We ran r2SCAN+rVV10 on RbY2SbSe5 (space group Pm) and found that its net magnetization is 0.00 μB/atom.
When BaPtTe (space group P213) is calculated with r2SCAN+rVV10, the E_f is -1.13 eV/atom.
We ran r2SCAN+D4 on NbSeI3 (space group C2/c) and found that its energy required to liberate iodine as a solid is 0.16 eV per I atom.
When LiB3C (space group P4/mbm) is calculated with DFT-r2SCAN, the bulk modulus is 165 GPa.
When Sr2MnGaO5 (space group Pmn21) is calculated with DFT-r2SCAN, the E_f is -2.51 eV/atom.
When LuBiSe3 (space group C2/m) is calculated with r2SCAN+rVV10, the ρ is 7.15 g cm⁻³, the energy above the convex hull of competing phases is 27 meV atom⁻¹ and the cohesive energy per atom is 4.27 eV/atom.
We ran DFT-r2SCAN on Ru9Zn7Sb8 (space group Fm-3m) and found that its average volume per atom is 17.6 A^3/atom. In experiments on Ru9Zn7Sb8 (Fm-3m), the volume is 17.58 Å³/atom (293 K, diffraction).
We ran DFT-r2SCAN on Co7Al (space group Im-3m) and found that its ρ is 8.14 g cm⁻³, its energy above the convex hull of competing phases is 12 meV atom⁻¹, its cohesive energy per atom is 4.71 eV/atom and its density of states at the Fermi energy is 0.67 per eV per atom.
When Rb2LiNiF6 (space group C2/m) is calculated with r2SCAN+U (remark: the magnetic order is undecided), the largest atomic magnetic moment is 0.94 Bohr magnetons, the magnetization is 0.08 T and the energy by which FM order is favored over the best competing order is 0.0 meV per magnetic atom.
We ran DFT-PBEsol on Ba3CeNiO6 (space group R-3c) (compare: mixture) and found that its volume calculated with the PBEsol functional is 15.76 A^3/atom, its PBEsol formation enthalpy ΔH_f at 0 K is -2.566 eV/atom and its PBEsol max. site moment is 1.45 Bohr magnetons.
We ran r2SCAN linear response, Monte Carlo on RbKPd2F6 (space group Pmma) and found that its Néel point calculated by the linear-response method is 781 K.
When CuSiO2F2 (space group Imma) is calculated with r2SCAN+rVV10, the largest atomic magnetic moment is 0.71 Bohr magnetons, the magnetization is 0.00 T and the energy by which FM order is favored over the best competing order is -15 meV per magnetic atom.
We ran DFT-r2SCAN on NaMgN (space group P-421m) and found that its computed VBM–CBM gap is 1.30 eV.
When Li5(CN2)N (space group P3m1) (NM calculation) is calculated with DFT-r2SCAN, the ρ is 1.73 g cm⁻³ and the cohesive energy per atom is 3.91 eV/atom.
We ran r2SCAN+U on Na3FePtO5 (space group C2/m) and found that its average volume per atom is 11.1 A^3/atom.
When NbBi (space group P4/nmm) is calculated with DFT-PBE, the average volume per atom is 25.3 A^3/atom.